PBEsol gives InScZnO4 (R3m) a calculated minimum direct energy gap of 1.824 eV.
HSE06 predicts that InScO3 (P63/mmc) ((0001) biaxial strain, ε = +1.5%) has a calculated minimum direct energy gap of 3.792 eV.
GW (G0W0@LDA) predicts that 2H-SnS2 (P-3m1) has a calculated minimum direct energy gap of 2.581 eV. Experiment gives it a smallest direct gap of 2.88 eV (CdI2 type, single crystal, forbidden direct transitions, optical absorption).
HSE06@PBE gives SnGe2Te3 (Cm) ((100) biaxial strain, ε = -2%) a calculated minimum direct energy gap of 0.422 eV.
HSE06@PBE predicts that a sheet of MoTe2 has a calculated minimum direct energy gap of 1.749 eV.
r2SCAN predicts that rutile GeO2 ((001) plane strained biaxially by +1.5%, remaining dimensions unchanged) has a calculated minimum direct energy gap of 1.958 eV. Experiment gives unstrained GeO2 (rutile, P42/mnm) a band gap of 4.68 eV (10 K, optical absorption).
r²SCANh predicts that Hf2ZrS3Se3 (P3m1) ((0001) biaxial strain, ε = -0.75%) has a calculated minimum direct energy gap of 1.846 eV.
HSE06@PBE predicts that I-AuBr ((110) plane strained biaxially by +2%, remaining dimensions unchanged) has a calculated minimum direct energy gap of 2.573 eV.
HSE06+D3(BJ)-ATM predicts that AlB3N4 (Imm2) has a calculated minimum direct energy gap of 4.424 eV.
GLLB-SC predicts that Ge4STe3 (Pm) has a calculated minimum direct energy gap of 0.487 eV.
rSCAN gives Al4PAs3 (Amm2) (same cell size and shape as Ga4PAs3) a calculated minimum direct energy gap of 1.793 eV.
r²SCAN+rVV10 gives a sheet of Sn2S3Se a calculated minimum direct energy gap of 1.528 eV.
GLLB-SC gives ScGa2AlO6 (R3) (uniaxial strain ∥ [0001]: +2.4%, transverse dimensions constant) a calculated minimum direct energy gap of 6.718 eV.
HSE06 predicts that ZrSiO4 (I-4m2) has a calculated minimum direct energy gap of 4.981 eV.
GW (G0W0@PBE) gives MgCdSSe (Pmm2) ((001) plane strained biaxially by -3%, remaining dimensions unchanged) a calculated minimum direct energy gap of 2.972 eV.
r²SCAN+rVV10 predicts that CsNiI3 (P63/mmc) has a calculated minimum direct energy gap of 1.502 eV. In experiments on it, the optical gap is 1.47 eV (powder, diffuse reflectance).